CoPdSi2 [Pmc21] was studied in GGA-PBEsol (remark: doubtful: it includes the strain energy of another functional's geometry), where its E_form equals -0.62 eV/atom.

MnMg₂Ba₂F₁₀ [C2/m] was studied in PBE+U, where its unit-cell edge length a equals 18.65 angstrom, its b equals 5.982 angstrom, its length of lattice vector c equals 8.265 angstrom and its conventional unit cell angle β equals 111.3 deg.

Within GGA-PBE, HfTi3N4 [Pm-3m] is found to have an electronic density of states near the Fermi level (within about 0.2 eV) of 0.432 states/eV per atom.

SnGeO₄ [I4₁md] (+1.5% isotropic strain within the (001) plane) was studied in GGA-PBEsol, where its cell volume per atom equals 11.1 Å3/atom.

Within GGA-PBEsol, D023 Al₃Hf (uniaxially strained by +1% along [001]) is found to have an electronic density of states near the Fermi level (within about 0.2 eV) of 0.274 states/eV per atom, an elastic strain energy of 0.891 meV/atom and a longitudinal stress in uniaxial tension (+) or compression (−) of 1.922 GPa.

Ta₃Al₃N₈ [P-6] (under 10 GPa) was studied in GLLB-SC, where its calculated band-gap energy equals 2.07 eV.

Nb3TaCo12 [R-3m] was studied in DFT-LDA, where its electronic density of states near the Fermi level (within about 0.4 eV) equals 1.037 states/eV per atom.

Within GGA-PBEsol, Ti₂Zr₂HfN₅ [R3m] (ε_biax = +1.5% in the (0001) plane, all other strains zero) (remark: doubtful) is found to have an elastic strain energy of 9.181 meV/atom.

Within PET-OMAD-S (machine-learned potential), Ti₃HfO₈ [Cm] (-2.25% isotropic strain within the (001) plane) is found to have an elastic strain energy of 11.93 meV/atom and an average in-plane normal stress (+ tensile, − compressive) of -6.493 GPa.

Al₄Ru₃Ti₇ [P4mm] was studied in MACE-MPA-0 (machine-learned potential), where its min. optical phonon freq. at Γ (imag. as negative) equals 48.37 cm^-1.

Within MACE-MPA-0 (machine-learned potential), Li₂SO₃ [Cc] is found to have a cell volume per atom of 11.2 Å3/atom.

MoGeSi [Cmcm] (shear strain of +1.12% between the [100] and [010] directions) was studied in GGA-PBE, where its avg. NN distance r_NN equals 2.641 angstrom, its shortest Ge–neighbor distance in the first coordination shell equals 2.640 angstrom and its d_max from Ge to its first coordination shell equals 2.752 angstrom.

Within GGA-PBEsol, rock-salt GeSe [Fm-3m] is found to have a volumetric mass density of 5.874 g/cc, an avg. NN distance r_NN of 2.778 angstrom, a unit-cell edge length a of 5.555 angstrom and a mean bond length between the Se site and its 6 nearest neighbours of 2.778 angstrom. Experimentally, it has a = 5.73 Å (high-temperature cubic B1). Experimentally, GeSe (orthorhombic, Pnma) has a density of 5.52 g/cm³.

Within rSCAN, B2 CoAl [Pm-3m] (remark: doubtful) is found to have a net magnetic moment μ of 0.07 μB/atom.

La3FeAl2O9 [P4/mmm] was studied in GGA-PBE, where its electronic density of states near the Fermi level (within about 0.4 eV) equals 0.183 states/eV per atom and its spin polarization near the Fermi level equals -59.00 %.

AlGa₂As₃ [Cm] (-1.5% [100] uniaxial strain, lateral dimensions fixed) was studied in HSE06@PBE, where its calculated band-gap energy equals 1.21 eV.

CuAl₅Ag [P-6m2] was studied in GGA-PBEsol, where its electronic density of states near the Fermi level (within about 0.4 eV) equals 0.329 states/eV per atom.

Within GGA-PBE, Al₃MnDy [P4/mmm] is found to have an E_form of -0.33 eV/atom.

eta-Hf₃N₂ (+1% isotropic strain within the (0001) plane) was studied in rev-vdW-DF2, where its electronic density of states near the Fermi level (within about 0.2 eV) equals 0.307 states/eV per atom, its elastic strain energy equals 3.704 meV/atom and its average in-plane normal stress (+ tensile, − compressive) equals 4.316 GPa.

PtPb4 [P4/nbm] (-1.5% biaxial strain in the (100) plane) was studied in EAM (force field), where its cell volume per atom equals 28.9 Å3/atom. Experiment gives unstrained PtPb4 (P4/nbm) a volume of 26.55 Å³/atom (diffraction).

AlInAsSb [Ima2] (ordered Ima2 structure) was studied in GGA-PBEsol, where its cell volume per atom equals 28.5 Å3/atom.

Ag [Im-3m] was studied in PBE+rVV10L, where its cell volume per atom equals 17.5 Å3/atom. In experiments on Ag (Fm-3m), the volume is 17.06 Å³/atom (diffraction).

Within GGA-PBEsol, ZnPbSe₂ [R-3m] (-1.2% isotropic strain within the (0001) plane) is found to have a min. optical phonon freq. at Γ (imag. as negative) of 29.56 cm^-1.

FeNiSi4 [R-3m] was studied in r²SCAN, where its electronic density of states near the Fermi level (within about 0.2 eV) equals 0.388 states/eV per atom.

TaSb2VO10 [Amm2] (+2.25% biaxial strain in the (010) plane, other dimensions held) was studied in GGA-PBEsol, where its calculated band-gap energy equals 0.95 eV.

Al2Ir [P4/mmm] was studied in r²SCAN (remark: doubtful), where its mean carrier speed at the Fermi energy equals 9.855 10⁵ m/s.

Within GGA-PBE, NiPd₃Co₃Fe₇ [P4mm] (+3.6% isotropic strain within the (001) plane) is found to have a calculated band-gap energy of 0.00 eV.

Within PET-OMat-S+D3(BJ) (machine-learned potential), CuTlSe2 [I-42d] is found to have a cell volume per atom of 25.4 Å3/atom. In the lab, it shows a volume of 24.81 Å³/atom (diffraction).

Within GGA-PBEsol, Ru₃LaSi₂ [P6/mmm] is found to have a cell volume per atom of 16.3 Å3/atom. In the lab, Ru3LaSi2 (P63/m) shows a volume of 16.55 Å³/atom (diffraction).

KGaSe2 [I-42d] was studied in GGA-PBE, where its cell volume per atom equals 30.5 Å3/atom.

InHg [R-3m] (+1.2% isotropic strain within the (0001) plane) was studied in r²SCAN (remark: doubtful: the k-mesh, or the interpolation on it, may be too coarse), where its unit-cell edge length a equals 3.732 angstrom, its length of lattice vector c equals 12.90 angstrom, its volumetric mass density equals 10.09 g/cc, its avg. NN distance r_NN equals 3.044 angstrom, its shortest Hg–neighbor distance in the first coordination shell equals 3.044 angstrom and its d_max from Hg to its first coordination shell equals 3.044 angstrom. Measurements on unstrained InHg (R-3m) find a = 3.576, c = 13.068 Å (diffraction).

Within r²SCAN+D3(BJ), LiBGeO₄ [I-4] (+2.4% isotropic strain within the (001) plane) is found to have a cell volume per atom of 10.1 Å3/atom. As measured, unstrained LiBGeO4 (I-4) has a volume of 9.99 Å³/atom (diffraction).